DFT results

## PtSSe [C2/m], +1.2% (100) biaxial strain
vdW-DF-cx results
energy relative to the unstrained structure: 3.331 meV/atom
mean in-plane normal stress in the tension-positive convention: 2.140 GPa

## Hf2Nb2CN2 [Imm2]
DFT-PBEsol results
ΔE<sub>f</sub>: -1.18 eV/atom

## YIr2Ga2 [I4/mmm]
OFR2 results
volume: 17.4 Å3/atom

## VWGe [P-62m]
DFT-HSE06 results
N(E) within ~0.2 eV of E<sub>F</sub>: 0.311 states/eV per atom

## MgZn<sub>3</sub>Se<sub>3</sub>Te [Amm2], -3% (001) biaxial strain
DFT-HSE06 results
theoretical band-gap energy: 2.09 eV

## Zr<sub>2</sub>TiS<sub>5</sub>Se [Cm]
vdW-DF-cx results
m<sub>h</sub>* (harmonic average over directions): 0.366 mₑ

## strontium iron tungstate (Sr<sub>2</sub>FeWO<sub>6</sub>) [Fm-3m]
PBEsol+SOC results
N(E) within ~0.2 eV of E<sub>F</sub>: 0.202 states/eV per atom
largest atomic spin magnetic moment: 3.659 μ_B
maximum on-site orbital magnetic moment (absolute value): 0.086 μ_B
experimental value: Sr2FeWO6 (P21/c): ordered moment = 3.86 μB (for Fe, 10 K, neutron powder diffraction)

## K<sub>2</sub>MgI<sub>4</sub> [I4/mmm]
PET-MAD-S 1.6 (machine-learned potential) results
remark: without LO-TO splitting
highest Γ-point phonon frequency: 185 cm-1

## Cd<sub>2</sub>HgZnTe<sub>4</sub> [R3m]
DFT-PBEsol results
Hill shear modulus: 15.66 GPa
Hill Young's modulus E<sub>H</sub>: 41.89 GPa
second-order elastic constant C<sub>11</sub>: 66.52 GPa
second-order elastic constant C<sub>12</sub>: 31.49 GPa
second-order elastic constant C<sub>13</sub>: 29.02 GPa

## Zr6InZn [Pm-3]
WC results
N(E) within ~0.2 eV of E<sub>F</sub>: 0.673 states/eV per atom

## Sn<sub>2</sub>TiS<sub>2</sub>Se<sub>4</sub> [P-3m1], -1.5% (0001) biaxial strain
CAM-B3LYP results
theoretical band-gap energy: 3.13 eV

## Sr<sub>2</sub>Ag<sub>2</sub>Al [Immm]
DFT-HSE06 results
remark: without LO-TO splitting
highest Γ-point phonon frequency: 216 cm-1